crystal & space group & case & functional & remark & result & experimental value \\
\hline
NaLa2O3H & Immm & - & r2SCAN+rVV10 & doubtful: it includes the strain energy of another functional's geometry & ΔH_f -2.61 eV per atom & - \\
NpPt & #63 & under biaxial strain of +3% in the (001) plane & PET-OMat-S (machine-learned potential) & without LO-TO splitting & top zone-centre optical mode 120 cm-1 & - \\
Mn2B & I4/mcm & +3% biaxial strain in the (001) plane, other dimensions held & r2SCAN+rVV10 & - & electronic DOS in a window of about ±0.2 eV centered on the Fermi energy 0.840 states/eV per atom & - \\
Cu₂HgS₂Te₂Zr & #5 & [001] axis strained uniaxially by -1.5% & HSE06 & - & calculated direct gap E_g,dir 1.161 eV; E_strain 0.270 meV atom⁻¹; uniaxial stress σ (positive in tension) -0.411 GPa & - \\
Ge₂H₇N₃O₂ & #2 & - & mBJ & - & electron effective mass 2.56 m0 & - \\
Ir₈Ni & #139 & [100] axis strained uniaxially by +0.75% & r2SCAN & - & electronic DOS in a window of about ±0.2 eV centered on the Fermi energy 1.050 states/eV per atom; E_strain 1.265 meV atom⁻¹; uniaxial stress σ (positive in tension) 3.813 GPa & - \\
BIn₄N₄Sb & #160 & - & optB88-vdW & - & calculated energy gap 0.00 eV & - \\
BaNiO₅Yb₂ & #71 & - & PBEsol & doubtful & average volume per atom 12.7 Å³/atom & volume 13.11 Å³/atom (diffraction) \\